Computed values

compound	space group	theory	remark	net magnetic moment μ [μB/atom]	experiment
B1 yttrium(III) nitride	-	r2SCANh	-	0.00	-
γ-anhydrous calcium sulfate	P6222, no. 180	r²SCAN	-	0.00	-
tetragonal RuCu2Zn5	I4/mmm, no. 139	r²SCAN	the magnetic order is undecided	0.11	-
rutile-type chromium(IV) oxide	-	r²SCAN	-	0.67	saturation moment per atom = 0.67 μB (rutile, 0 K)
Bi4Si5CO18	Pm	HSE06	-	0.00	-
tetragonal Bi2OS2	P4/nmm, no. 129	HSE06+D3	-	0.00	-
tetragonal LiCu7Zn16Al8S32	I-42m, no. 121	B3LYP	-	0.00	-
triclinic CuWO4	P-1	r²SCAN	-	0.00	-
monoclinic Sr2MgTeO6	C2/m, no. 12	HSE06+D3	-	0.00	-
ZrTe4	I41/a	r²SCAN	-	0.00	-
tetragonal WCd7Zn8Sn16Sb32	P-4, no. 81	r2SCAN+rVV10	-	0.00	-
monoclinic CaBi2Se4	P2/m, no. 10	HSE06	-	0.00	-
orthorhombic CaCTeO5	Pbca, no. 61	r²SCAN	-	0.00	-
Mn3Zn5	Cmmm	r2SCAN+rVV10	the magnetic order is undecided	0.46	-
monoclinic Ba15PbHf4Ti12O48	Cm, no. 8	HSE06	-	0.00	-
PtCr2O8	C2/m	r2SCAN+rVV10	-	0.00	-
Cu3SiTe4	I-42m	r2SCAN+rVV10	-	0.00	-
orthorhombic indium(II) sulfide	-	vdW-DF3-opt2	-	0.00	-
tetragonal ThNiSi	I41md, no. 109	r²SCAN	-	0.00	-
akimotoite (MgSiO3)	R-3	r²SCAN	-	0.00	-
triclinic Pb15RhTe24	P1, no. 1	r2SCAN+rVV10	-	0.00	-
Lu2(HPO3)3	Pnma	r²SCAN	-	0.00	-
triclinic LiCa7(O2)8	P1, no. 1	r2SCAN0	the magnetic order is undecided	0.04	-
rhombohedral DyOBr	R-3m, no. 166	vdW-DF3-opt2	4f moments left out	0.00	DyOBr (tetragonal layered, DyOCl-type, P4/nmm): saturation moment per atom = 3.067 μB (single crystal, in a saturating field, 2 K, isothermal magnetisation)
Y7MnIn8Te16	R-3m	HSEsol	-	0.14	-
tetragonal MgCdZn2Te4	I-42m, no. 121	r2SCAN+rVV10	-	0.00	-
tetragonal ordered RhIn0.75Ga0.25	P4/mmm, no. 123	r²SCAN	-	0.00	-
orthorhombic Ni5Al3	Cmmm, no. 65	r²SCAN	-	0.00	-
rhombohedral NaBiS2 (sodium bismuth disulfide)	R-3m, no. 166	r²SCAN	-	0.00	-
tetragonal Sb2OS2 (antimony oxysulfide)	P4/nmm, no. 129	HSE06+D3	-	0.00	-
cubic Pb3SnTe4	Pm-3m, no. 221	r2SCAN+rVV10	-	0.00	-
tetragonal Sc2IrO6	P42/mnm, no. 136	r²SCAN	-	0.00	-